| Formula | Space group | Method | Volume per atom [A^3/atom] | experimental value |
|---|---|---|---|---|
| AlHoTeO6 | No. 163 | r²SCAN | 12 | - |
| Ba3AsP2 | No. 189 | r2SCAN+rVV10 | 34 | - |
| TaSrBaN3 | No. 15 | r²SCAN | 18 | - |
| GaZn2Ir4Zr | No. 123 | r²SCAN | 15 | - |
| Mn5GeBr12 | C2/m | r2SCAN+U+rVV10 | 27 | - |
| GaCuSc | No. 62 | r²SCAN | 16 | - |
| C17H15BrO3S | P-1 | r2SCAN+rVV10 | 10 | - |
| Pd3NiTiZr2As4 | No. 6 | r²SCAN | 17 | - |
| MnBaF5 | No. 15 | r2SCAN+U | 14 | MnBaF5 (P212121): volume = 14.30 Å³/atom (diffraction) |
| LuLa2S3 | No. 164 | r²SCAN | 23 | - |
| Y2MnO2Se2 | Cmc21 | r²SCAN | 18 | - |
| Mn2Co2Ir2GaSi | P-4m2 | r²SCAN | 13 | - |
| Zn6InGa6 | Immm | r²SCAN | 17 | - |
| tetragonal Rb2TeBr6 | No. 87 | r2SCAN+rVV10 | 34 | - |
| CeRbTeSe | No. 160 | r2SCAN+rVV10 | 36 | - |
| Rb2CaCuF6 | P4/mmm | r2SCAN+U | 16 | - |
| UK2OSe3 | No. 71 | r2SCAN+rVV10 | 28 | - |
| Nb4SnC2Bi | No. 187 | r²SCAN | 16 | - |
| Sn2Ga3FeY3 | No. 189 | r²SCAN | 22 | - |
| Au2IrSc | No. 123 | r²SCAN | 17 | - |
| Sn3In2Sr3 | No. 63 | r²SCAN | 32 | - |
| Sn2LaGe | No. 123 | r²SCAN | 26 | - |
| Sr9As4S15 | No. 160 | r2SCAN+rVV10 | 26 | - |
| YLa2 | No. 71 | r²SCAN | 36 | - |